{"compound": "MoSiC₂", "space_group": "#186", "method": "GGA-PBE", "average DOS within approximately ±0.2 eV of the Fermi level [states/eV per atom]": 0.342}
{"compound": "alpha-titanium", "system": "ε_biax = -2.4% in the (0001) plane", "method": "r²SCAN", "average DOS within approximately ±0.2 eV of the Fermi level [states/eV per atom]": 0.893, "average band velocity magnitude at E_F [10⁵ m/s]": 2.930, "Drude plasma energy ħω_p averaged over directions [eV]": 3.800, "bare in-plane plasma frequency ω_p,ab [eV]": 3.654, "free-carrier plasma energy in the c direction [eV]": 4.077, "direction-averaged ρλ [10⁻¹⁶ Ω m²]": 12.53, "experimental value": "unstrained Ti (P63/mmc): plasma energy = 2.52 eV (Drude fit by eye to infrared optical constants)"}
{"compound": "Al₂BSb₃", "space_group": "#156", "method": "WC", "average DOS within approximately ±0.2 eV of the Fermi level [states/eV per atom]": 0.041}
{"compound": "rock-salt zirconium(III) nitride", "space_group": "#225", "system": "+1.5% [110] uniaxial strain", "method": "vdW-DF2", "average DOS within approximately ±0.2 eV of the Fermi level [states/eV per atom]": 0.375, "average band velocity magnitude at E_F [10⁵ m/s]": 9.194, "strain energy per atom [meV atom⁻¹]": 2.414, "uniaxial normal stress (compression negative) [GPa]": 4.094}
{"compound": "Ti2CGa MAX phase", "space_group": "P63/mmc", "method": "GGA-PBEsol", "average DOS within approximately ±0.2 eV of the Fermi level [states/eV per atom]": 0.337}
{"compound": "hcp lanthanum metal", "system": "(10-10) biaxial strain, ε_∥ = -2.25%, ε_⊥ = 0", "method": "revTPSS", "average DOS within approximately ±0.2 eV of the Fermi level [states/eV per atom]": 1.754}
{"compound": "TiW₂CN₂", "space_group": "#187", "method": "GGA-PBE", "average DOS within approximately ±0.2 eV of the Fermi level [states/eV per atom]": 0.249}
{"compound": "hexagonal titanium diboride", "system": "3 GPa", "method": "r²SCAN", "average DOS within approximately ±0.2 eV of the Fermi level [states/eV per atom]": 0.128, "Drude plasma energy ħω_p averaged over directions [eV]": 3.732, "bare in-plane plasma frequency ω_p,ab [eV]": 3.827, "free-carrier plasma energy in the c direction [eV]": 3.534, "direction-averaged ρλ [10⁻¹⁶ Ω m²]": 22.60, "product of resistivity and electron mean free path in the ab plane [10⁻¹⁶ Ω m²]": 20.73}
{"compound": "AlZrCN", "space_group": "R3m", "method": "revTPSS", "average DOS within approximately ±0.2 eV of the Fermi level [states/eV per atom]": 0.048}
{"compound": "HfZn3", "space_group": "I4/mmm", "system": "on the lattice of HfAl3", "method": "RPBE", "average DOS within approximately ±0.2 eV of the Fermi level [states/eV per atom]": 0.922, "average band velocity magnitude at E_F [10⁵ m/s]": 4.305}
{"compound": "niobium monoboride", "space_group": "#63", "system": "same cell size and shape as WB", "method": "RPBE", "average DOS within approximately ±0.2 eV of the Fermi level [states/eV per atom]": 0.221, "average band velocity magnitude at E_F [10⁵ m/s]": 6.327}
{"compound": "dhcp metallic silver", "system": "ε_biax = -4.5% in the (0001) plane", "method": "GGA-PBE", "average DOS within approximately ±0.2 eV of the Fermi level [states/eV per atom]": 0.269, "average band velocity magnitude at E_F [10⁵ m/s]": 14.04, "⟨σ_∥⟩ (tension positive) [GPa]": -11.64}